We ran vdW-DF-cx on Ruddlesden-Popper Sr2SnO4 [I4/mmm] (at 1.5 GPa) and found that its calculated bandgap is 2.9 eV. In experiments on Sr2SnO4 (Cmce) at ambient pressure, the optical gap is 4.6 eV (roughly, at an unstated temperature, by optical absorption).